Calculated properties

SnGe2SiO8 in No. 81; MACE-MPA-0 (machine-learned potential); shear modulus (Hill average): 14.63 GPa; Young's modulus (Hill average): 37.31 GPa; elastic constant C11: 60.63 GPa; elastic constant C12: -7.85 GPa; elastic constant C13: 23.53 GPa; elastic constant C33: 62.97 GPa
CN in No. 58; HSE06; volume: 6 Å³ per atom
AgCuSe6 in No. 12; r²SCAN+rVV10; lattice constant a: 14.58 Å; lattice constant b: 3.758 Å; lattice constant c: 7.221 Å; density: 5.482 g/cm³; mean distance to the nearest neighbour: 2.381 Å; β of the conventional cell: 98.83 °
C22H24S2 in No. 2, 1 GPa; HSE06+D3; volume: 9 Å³ per atom [measured: C22H24S2 (P-1) at ambient pressure: volume = 9.79 Å³/atom (300 K, diffraction)]
BaCaTi2O6 in No. 25, (100)-plane biaxial strain: +2.4%, cell clamped out of plane; rigid-ion Morse (force field) (remark: doubtful); energy relative to the unstrained cell: 15.19 meV/atom; mean in-plane stress, positive in tension: 7.832 GPa
AgCu3 in No. 12, biaxial ε∥ = +2.4%, (001) plane; r2SCAN; theoretical band gap: 0.0 eV
Rb3TeO3F3 in R3; r²SCAN0; theoretical smallest direct gap: 5.745 eV
SrPtNi4 in No. 187; r2SCAN; net moment: 0.4 μB per atom
Au2GaSe3 in No. 9; MACE-MPA-0 (machine-learned potential); shear modulus (Hill average): 6.51 GPa; Young's modulus (Hill average): 18.43 GPa; Poisson's ratio (Hill average): 0.415; longitudinal speed of sound in a polycrystal: 2.459 km/s; transverse speed of sound in a polycrystal: 0.935 km/s; elastic Debye temperature: 106.6 K
Ir2RhCu21 in P2/m; PET-OMat-S (machine-learned potential) (remark: without LO-TO splitting); top optical phonon: 247 cm⁻¹
Y2Co4Si3P in P4mm, +1% uniaxial strain along [110]; PBEsol; net moment: 0.1 μB per atom
Nb2NiBi in No. 11; v2-sregTM; density of states within about 0.2 eV of the Fermi level: 0.842 states/eV per atom